DFT results

Calculations on CaAg₄P₂ in Cmmm, orthorhombic with HSE06 hybrid DFT yield a bulk modulus K of 81 GPa.

Calculations on LaNiRhSn₂ in P4/nmm, tetragonal with PET-OMat-S (machine-learned potential) yield a bulk modulus K of 98 GPa.

Calculations on Ir₃Co₄Pt in P4mm, tetragonal with PET-OMat-S (machine-learned potential) yield a bulk modulus K of 228 GPa.

Calculations on Fe8CoNi in P3m1 with EAM (force field) yield a bulk modulus K of 115 GPa.

With HSE06 hybrid DFT, we obtain for WC-type VN a bulk modulus K of 385 GPa. Experiment gives VN (Fm-3m) a bulk modulus of 267.7 GPa (film, from elastic constants measured by line-focus acoustic microscopy).

With DFT (PBEsol), we obtain for TaNb₃C₂ in Pmn2₁, orthorhombic a bulk modulus K of 250 GPa.

With DFT (PBEsol), we obtain for Mg₂HfZn₃ in P4/mmm, tetragonal a bulk modulus K of 73 GPa.

With PET-OMat-S (machine-learned potential), we obtain for V₃Mo₅N₈ in P6̄m2, hexagonal a bulk modulus K of 343 GPa.